crystal  symmetry  expt.  functional  bulk modulus B [GPa]
Er₃FeSi₃ (erbium iron silicide)  C2/m, #12  -  r2SCAN  98
Nd₄MgIr intermetallic  F4̄3m, #216  -  r2SCAN  53
HfNi₄Au intermetallic  F4̄3m, #216  -  r2SCAN  211
Na₂MnU₂(C₂O₄)₆·4H₂O  P1̄, #2  -  r2SCAN+U  44
TiSnO₄ (titanium tin oxide)  Cm, #8  -  r2SCAN  198
CeHf7O16  P-1  -  r2SCAN  207
ZrNi₄Ir intermetallic  F4̄3m, #216  -  r2SCAN  227
tetragonal KN3  I4/mcm  bulk modulus 18.6 GPa (powder, X-ray equation of state)  r2SCAN  24
Pt₅InSi (platinum indium silicide)  P4/mmm, #123  -  r2SCAN  221
RbZnPO₄  P2₁, #4  -  r2SCAN  42
CoVO₄ (cobalt vanadium oxide)  Cmcm, #63  -  r2SCAN+U  122
MgMo₂Si₂ (magnesium molybdenum silicide)  P4/mbm, #127  -  r2SCAN  186
magnesite (MgCO₃)  -  bulk modulus 100 GPa  r2SCAN  117
SrLaVO₄ (strontium lanthanum vanadium oxide)  I4mm, #107  -  r2SCAN+U  153
Ca₃GaSn₃ intermetallic  C2/m, #12  -  r2SCAN  44
W₂CuAl₅ intermetallic  P4/mmm, #123  -  r2SCAN  168
LiFeF₄ (lithium iron fluoride)  C2/c, #15  -  r2SCAN+U  39
Pt₃ZnB (platinum zinc boride)  R3̄m, #166  -  r2SCAN  187
C₄H₁₄Na₂O₉S₄  Pc, #7  -  r2SCAN+rVV10  21
Zr₆AuIn intermetallic  Pm3̄, #200  -  r2SCAN  112
Ti₂MoSi₂ (titanium molybdenum silicide)  P4/mbm, #127  -  r2SCAN  182
Ca2P2S6  P21/c  -  r2SCAN  37
BaCrO₄ (barium chromium oxide)  Cmcm, #63  BaCrO4 (Pnma): bulk modulus 53 GPa  r2SCAN  44
CaAl₂O(BO₃)₂  R3̄c, #167  -  r2SCAN  110
Rb₃VCl₆ (rubidium vanadium chloride)  C2/c, #15  -  r2SCAN+U+rVV10  22
As₂S₅  Fdd2, #43  -  r2SCAN+rVV10  11
kambaldaite (NaNi₄(CO₃)₃(OH)₃·3H₂O)  -  -  r2SCAN+U+rVV10  70
BaTiP₂S₈  P3̄, #147  -  r2SCAN  36
Ag₂ZnSiTe₄  I4̄, #82  -  r2SCAN+rVV10  50
Mg₅In₅Sn₂ intermetallic  C2/m, #12  -  r2SCAN  47
Ba₃MoO₆ (barium molybdenum oxide)  C2/m, #12  -  r2SCAN  99
Y₂Sc₃Sb₂ (yttrium scandium antimonide)  C2/m, #12  -  r2SCAN+rVV10  70